Computed values

## Sr2As (I4/mmm)
r²SCAN results
volume: 32.9 Å³/atom

## zinc blende scandium nitride
HSE06 results
volume: 14.4 Å³/atom
measured: ScN (Fm-3m): volume = 11.46 Å³/atom (diffraction)